{"formula": "half-Heusler BiLiMg", "sg": "F-43m, No. 216", "xc": "HSE06 with spin-orbit coupling", "minimum direct gap minus fundamental gap from HSE06 with spin-orbit coupling [eV]": 0.00, "HSE06 band gap reduction due to spin-orbit coupling [eV]": 0.64}
{"formula": "Fe₂O₅Pb₂", "sg": "I4/mmm, No. 139", "xc": "r2SCAN+U", "calculated E_gap [eV]": 2.63}
{"formula": "Hg₃MnSe₄", "sg": "Pmn2₁, No. 31", "xc": "r2SCAN meta-GGA", "mean atomic volume [Å3/atom]": 28.4}
{"formula": "K3FeO4", "sg": "I-42m", "xc": "GGA-PBE", "mean atomic volume [Å3/atom]": 20.6, "experiment": "K3FeO4 (Pnma): volume 17.15 Å³/atom (diffraction)"}
{"formula": "wurtzite SeZn", "sg": "P6₃mc, No. 186", "xc": "r2SCANh", "ΔEf [eV/atom]": -0.90, "experiment": "SeZn (F-43m): formation enthalpy -170.3 kJ/mol"}
{"formula": "F₄Mn", "sg": "P-42₁m, No. 113", "xc": "r2SCAN+U", "mean atomic volume [Å3/atom]": 11.8}
{"formula": "CoTi₃", "sg": "Cmcm, No. 63", "xc": "GGA-PBE", "net spin moment [μB per atom]": 0.00}
{"formula": "La₂NiO₄", "sg": "Cmce, No. 64", "case": "double counting: following, kelvin: 600", "xc": "PBEsol+DMFT at 600 K, paramagnetic", "DMFT spectral gap in the paramagnetic state [eV]": 1.6, "largest screened local moment along one axis from paramagnetic DMFT [μB]": 1.8, "largest instantaneous local magnetic moment along one axis from DMFT [μB]": 1.89, "experiment": "La2NiO4 (Cmce): optical gap 4.0 eV (for charge-transfer excitations, at an unstated temperature)"}
{"formula": "LiPd2Si", "sg": "Fm-3m", "xc": "r2SCAN meta-GGA", "ΔEf [eV/atom]": -0.68}
{"formula": "rock salt BaTe", "sg": "Fm-3m, No. 225", "xc": "HSE06 hybrid DFT", "calculated min. direct gap [eV]": 2.76}
{"formula": "BLiSi₂", "sg": "I-42d, No. 122", "xc": "GGA-PBE", "ΔEf [eV/atom]": -0.06}
{"formula": "Sr2AgSb", "sg": "Fm-3m", "xc": "r2SCAN+rVV10", "density ρ [g/cc]": 5.48, "E_compound − E_competing phases [meV per atom]": 85, "cohesion energy [eV/atom]": 3.26}